Simulation summary

- La$_{4}$Mg$_{3}$Co [P4/mmm]: r2SCAN meta-GGA optical dielectric constant (real part, 633 nm) -4.3, imaginary relative permittivity (2nk) at 633 nm 19
- Ru$_{3}$TbB$_{2}$ [P6/mmm]: r2SCAN meta-GGA cell volume per atom 13.1 A^3/atom [experiment: volume 13.12 Å³/atom (diffraction)]
- Ce$_{3}$UN$_{6}$ [R$\bar{3}$]: HSE06 hybrid DFT calculated bandgap energy 2.47 eV
- BaBiO(BO3) [Pnma]: r2SCAN meta-GGA electron effective mass m$_{n}$* (density of states) 1.3 m0, 300 K effective density of conduction-band states N$_{C}$ 3.6e+19 cm^-3, energy difference between the first and second conduction bands 0.00 eV, hole mass 6.2 m0, DOS effective mass m*$_{DOS}$ (holes) 12 m0, 300 K effective density of valence-band states N$_{V}$ 1e+21 cm^-3
- BaMg$_{2}$CrN$_{4}$ [Pmn2$_{1}$]: r2SCAN meta-GGA electron band mass 3.70 m0
- HfFe$_{5}$B$_{2}$ [Immm]: r2SCAN meta-GGA net magnetization 1.43 T, DOS spin polarization at E$_{F}$ 9 %
- Ca$_{2}$RhCuSn$_{4}$ [Amm2]: r2SCAN meta-GGA (ρλ)_max (worst transport axis) 21.1 ×10⁻¹⁶ Ω m²
- Cr$_{3}$Ir$_{5}$ [Amm2]: r2SCAN meta-GGA net spin moment 0.14 μ_B/atom